Simulation summary

eta-Ni3Ti (0001), 10.3 Å film | DFT-PBEsol | calculated bandgap: 0.00 eV
Cu3Ag4 (0 0 1) (space group C2/m), 7.5 Å film | DFT-PBEsol | calculated bandgap: 0.00 eV
Pt2TaSeS4Te (space group Cm) | rev-vdW-DF2 | calculated bandgap: 0.00 eV
Cd3Zn2Te5 (space group Cm), (010) surface, 6.7 Å film | hybrid DFT (HSE06) | calculated bandgap: 2.38 eV; vs experimental value: Zn0.40Cd0.60Te (alloy, F-43m): band gap = 1.84 eV (film, 4.5 K, exciton photoluminescence plus binding energy)
NbW3Co3NiGe4 (space group Pm) | DFT (LDA) | calculated bandgap: 0.00 eV
HgMg2S3 (0 1 0) (space group Fdd2), 18.2 Å film | DFT-PBEsol | calculated bandgap: 1.93 eV
Ni2SnSb, (010) film, about 10 Å thick (on the ordered crystal's own axes) | DFT (r2SCAN) | calculated bandgap: 0.00 eV
Ga2BN2P (1 0 0) (space group Imm2), 6.4 Å film | HISS | calculated bandgap: 3.23 eV
RuCoP2 (space group P2_1/m) | DFT-PBEsol | calculated bandgap: 0.00 eV
AlRu2Mo, (110) film, about 8 Å thick, with Co for the outermost Ru | hybrid DFT (HSE06) | calculated bandgap: 0.00 eV
Al2Ti (1 0 0) (space group Pmmn), 6.2 Å film | r2SCAN+rVV10 | calculated bandgap: 0.00 eV
CrThS3 (space group Pnma) | hybrid DFT (HSE06) (remark: not the ground state; doubtful) | calculated bandgap: 0.36 eV
HgTl2SnI4 (space group C2/m) | hybrid DFT (HSE06) | calculated bandgap: 2.33 eV
Zn2MgS3 (space group Cmc2_1) | hybrid DFT (HSE06) | calculated bandgap: 3.77 eV
CoFeBa6C8 (space group P-1) | WC | calculated bandgap: 0.00 eV
HfSn4S9Se (space group Cm) | HSE06+D3(BJ) | calculated bandgap: 1.43 eV
PtIr5Sc6 (space group Cmmm) | hybrid DFT (HSE06) | calculated bandgap: 0.00 eV
Y3N2 (space group R-3m) | r2SCAN+SOC | calculated bandgap: 0.00 eV
Sr4LiB3N6 (space group Im-3m) | HSE12s | calculated bandgap: 3.27 eV
InCo (10-11) (space group P6/mmm), 10.4 Å film | HISS | calculated bandgap: 0.00 eV
ordered In0.75Ga0.25As0.25Sb0.75 (space group Cm) | DFT-PBEsol | calculated bandgap: 0.00 eV
Sc4Pd2NiZn (space group R-3m), (11-20) surface, 9.2 Å film | hybrid DFT (HSE06) | calculated bandgap: 0.00 eV
In2AuBa8 (0 0 1) (space group C2/m), 7.6 Å film | hybrid DFT (HSE06) | calculated bandgap: 0.00 eV
LiInI4O12 (space group P-1), sheet, 1 layer | HSE06+D3 | calculated bandgap: 4.72 eV; vs experimental value: bulk LiInI4O12 (P-1): band gap = 4.27 eV (optical diffuse reflectance)
In3YLa2S6 (space group C2/m) | vdW-DF2 | calculated bandgap: 1.51 eV
Zn3PtY3Si2 (10-10) (space group P-62m), 5.9 Å film | r2SCAN+D3(BJ)-ATM | calculated bandgap: 0.00 eV
ordered AlAs0.25Sb0.75 (11-20) (space group P3m1), 8.5 Å film | EV93 | calculated bandgap: 1.47 eV
Cu3YMg3 (0001) (space group P6_3/m), 4.4 Å film | DFT (r2SCAN) | calculated bandgap: 0.00 eV
Al3CuRu2 (space group P4/mmm) | AM05 | calculated bandgap: 0.00 eV
YKO2 (11-20) (space group P6_3/mmc), 3.4 Å film | hybrid DFT (HSE06) | calculated bandgap: 3.70 eV
Cd6Se5Te (10-10) (space group P31m), 13.1 Å film | hybrid DFT (HSE06) | calculated bandgap: 2.13 eV
CoRh2Se4 (space group Fd-3m) | PBEsol+DMFT | calculated bandgap: 0.00 eV